Calculated properties

At the SCAN level, a (10-10) film of Al6 C3 S2 Se1 (about 10 Å thick ({11-20} on the underlying hexagonal axes), with In for the outermost Al) shows a calculated smallest direct gap of 1.176 eV.

Experiment gives SnS (Pnma) a smallest direct gap of 1.3 eV (alpha-SnS, orthorhombic Pnma, single crystal, 300 K, spectroscopic ellipsometry). At the HSE06 level, α-SnS (Pnma) shows a calculated smallest direct gap of 1.605 eV.

At the rev-vdW-DF2 level, a sheet of 3R-MoS2 (R3m) (1 layer) shows a calculated smallest direct gap of 1.755 eV.

As measured, MgTa2O6 (P42/mnm) has an optical gap of 4.28 eV (at an unstated temperature, from the absorption edge in transmission, on a single crystal). At the revTPSS level, the (100) surface of MgTa2O6 (P42/mnm) (9.5 Å film) shows a calculated smallest direct gap of 3.452 eV.

When bulk Ga2O3 (α (corundum), R-3c) is measured, the smallest direct gap is 5.3 eV. According to HSE06@PBE, a (0001) slab of α-gallium oxide (9.0 Å film) has a calculated smallest direct gap of 4.638 eV.

Measurements on bulk Cs2SnCl6 (vacancy-ordered double perovskite, Fm-3m) find a band gap of 3.9 eV. At the HSE06@PBE level, a (111) slab of vacancy-ordered double perovskite cesium hexachlorostannate (12.4 Å film) shows a calculated smallest direct gap of 4.212 eV.

At the LAK level, ScHO2 (Cmc21) shows a calculated smallest direct gap of 5.066 eV.

In experiments on bulk ZnS (2H, P63mc), the band gap is 3.91 eV (2 K, gap at Gamma). At the HSE06@PBE level, a (10-10) slab of wurtzite zinc sulfide (P63mc, no. 186) (13.1 Å film) shows a calculated smallest direct gap of 3.487 eV.